Calculated properties

formula; space group; theory; remark; result; measured
NaAgLi2ZrO4; Cm; DFT (PBEsol); doubtful: the cell and its end members may not have kept one structure; energy of mixing from Na2Li2ZrO4 and Ag2Li2ZrO4 in the C2/m structure 3.609 meV/atom; -
PtRh3; Cmmm; r2SCAN meta-GGA; -; phonon-limited resistivity at 300 K 6.6 μΩ cm; -
RuAl; P2/m; DFT (PBEsol); -; volume 13.6 Å³ per atom; RuAl (Pm-3m): volume 13.39 Å³/atom (diffraction)
Ge5Pb3C6; Cm; PET-MAD-S 1.6 (machine-learned potential); doubtful: the cell is unstable against strain in DFT; "shear modulus (Hill average) 23.61 GPa; Young's modulus (Hill average) 62.69 GPa; Poisson's ratio (Hill average) 0.328; longitudinal speed of sound in a polycrystal 3.552 km/s; transverse speed of sound in a polycrystal 1.799 km/s; elastic Debye temperature 232.7 K"; -
TaMnIrTl; F-43m; HISS; -; calculated band gap 0.96 eV; -
W4Se5STe2; P1; MACE-MPA-0+D3(BJ) (machine-learned potential); -; lowest optical phonon at the zone centre (negative if imaginary) 46.93 cm⁻¹; -
LiScNiPb; F-43m; MACE-MPA-0+D3(BJ) (machine-learned potential); -; lowest optical phonon at the zone centre (negative if imaginary) 172.5 cm⁻¹; -
Y3Au2Ag; P4/mmm; r2SCAN meta-GGA; -; phonon-limited resistivity at 300 K 25.6 μΩ cm; -